{"compound": "C54 TiSi2", "space_group": "Fddd, orthorhombic", "system": "+2% biaxial strain parallel to (001), zero out-of-plane strain", "method": "LDA", "computed energy band gap [eV]": 0.00, "measured": "unstrained TiSi2 (face-centred orthorhombic, Fddd): band gap = 0 eV (a metal, no gap)"}
{"compound": "trigonal ordered Si1.5Ge0.5C", "space_group": "P3m1, trigonal", "method": "MACE-MPA-0 (machine-learned potential)", "B_0 [GPa]": 114}
{"compound": "wurtzite GaN", "space_group": "P63mc", "system": "at 4 GPa", "method": "Stillinger-Weber (force field)", "cell volume per atom [A^3/atom]": 11.3, "measured": "GaN (P63mc) at ambient pressure: volume = 11.52 Å³/atom (diffraction)"}
{"compound": "rhombohedral ordered GaP0.4As0.6", "space_group": "R3m, rhombohedral", "system": "uniaxial [11-20] strain of +1.5%", "method": "PBE+D3(BJ)", "hole eff. mass (directional harmonic avg.) [mₑ]": 0.121}
{"compound": "monoclinic NbTaO5", "space_group": "P2/m, monoclinic", "method": "HSE06@PBE", "computed minimum direct band gap [eV]": 3.825}
{"compound": "Re3Te2Se2Br", "system": "2D form, isotropic in-plane strain of +0.5%", "method": "PBEsol", "computed minimum direct band gap [eV]": 1.033}
{"compound": "orthorhombic Ta2AlC3", "space_group": "Cmcm, orthorhombic", "method": "PET-OMat-S (machine-learned potential)", "formation enthalpy [eV atom⁻¹]": -0.32}
{"compound": "RbTiOSe", "space_group": "Pmm2", "method": "PBE", "lattice constant a [Å]": 3.579, "b-axis length [Å]": 4.360, "unit cell dimension c [Å]": 6.629, "D_calc [g/cm³]": 3.664, "nearest-neighbor distance averaged over all atoms [Å]": 2.309}
{"compound": "La2Ti2O7", "space_group": "Cmc21", "system": "-1.5% biaxial strain in the (010) plane", "method": "SevenNet-l3i5+D3(BJ) (machine-learned potential)", "lowest zone-centre optic mode frequency (negative when imaginary) [cm-1]": 34.83}
{"compound": "trigonal Mo3WS7Se", "space_group": "P3m1, trigonal", "system": "-1% (0001) biaxial strain", "method": "vdW-DF-C09", "computed energy band gap [eV]": 0.61}
{"compound": "trigonal Sn2CuAu", "space_group": "P-3m1, trigonal", "system": "uniaxial [1-100] strain of -0.75%", "method": "PET-OMAD-S (machine-learned potential)", "elastic strain energy [meV atom⁻¹]": 0.226, "uniaxial stress σ (positive in tension) [GPa]": -0.467}
{"compound": "orthorhombic AlGa2P3", "space_group": "Cmc2_1, orthorhombic", "system": "+2.4% (100) biaxial strain", "method": "GFN1-xTB (tight binding)", "elastic strain energy [meV atom⁻¹]": 10.99, "mean in-plane stress (negative in compression) [GPa]": 3.239}
{"compound": "orthorhombic TaTiSi4", "space_group": "F222, orthorhombic", "method": "PBE", "lattice constant a [Å]": 4.817, "b-axis length [Å]": 8.339, "unit cell dimension c [Å]": 8.620, "D_calc [g/cm³]": 6.544, "nearest-neighbor distance averaged over all atoms [Å]": 2.547, "minimum first-shell distance around Ta [Å]": 2.595}
{"compound": "hexagonal In2ZnS4", "space_group": "P6_3mc, hexagonal", "system": "uniaxial [1-100] strain of -3%", "method": "PBE+D3(BJ)", "elastic strain energy [meV atom⁻¹]": 4.912, "uniaxial stress σ (positive in tension) [GPa]": -2.260}
{"compound": "ScTaO4", "space_group": "I-4m2", "system": "on the lattice of YTaO4", "method": "PBE", "computed energy band gap [eV]": 2.59}
{"compound": "10H-ZnS", "system": "+0.8% (0001) biaxial strain", "method": "r2SCAN", "strain perpendicular to the (0001) plane [%]": -0.437}